Calculated properties

Ti2Pt3Ni3 in Pmmm, -1% uniaxial strain along [010] / EAM (force field) / V/N 13.7 Å³/atom
CuInTe2 in Pmn2_1 / SCAN / V/N 29.8 Å³/atom; vs expt.: CuInTe2 (I-42d): volume = 29.33 Å³/atom (diffraction)
TaS2 in R-3m, at 2 GPa / r²SCAN+D3(BJ) / V/N 18.9 Å³/atom; vs expt.: TaS2 (Fmm2) at ambient pressure: volume = 35.06 Å³/atom (diffraction)
ordered CdSn0.5Ge0.5As2 in Ama2 / r²SCAN / V/N 27.2 Å³/atom
Ti4BC in Imma, under 16 GPa / GGA-PBEsol / V/N 12.3 Å³/atom
HfSnS4 in P-3m1 / r²SCAN+D3(BJ) / V/N 22.7 Å³/atom
YSc2InN in P4/mmm, (100) in-plane biaxial strain of +1.5% / GGA-PBEsol / V/N 19.1 Å³/atom
CuSbF6 in P-3m1 / SevenNet-0 (machine-learned potential) / V/N 18.0 Å³/atom
LaFI2 in R3m / HSE06+D3 / V/N 32.0 Å³/atom
rock-salt SnSe in Fm-3m, (111) in-plane biaxial strain of +2.25% / GGA-PBEsol / V/N 26.8 Å³/atom; vs expt.: unstrained SnSe (Fm-3m): volume = 27.27 Å³/atom (diffraction)
ZrV2S in Cmcm / r²SCAN+SOC / V/N 14.8 Å³/atom
BaGd2Se3 in C2/m, +0.8% biaxial strain in the (100) plane / r²SCAN / V/N 28.1 Å³/atom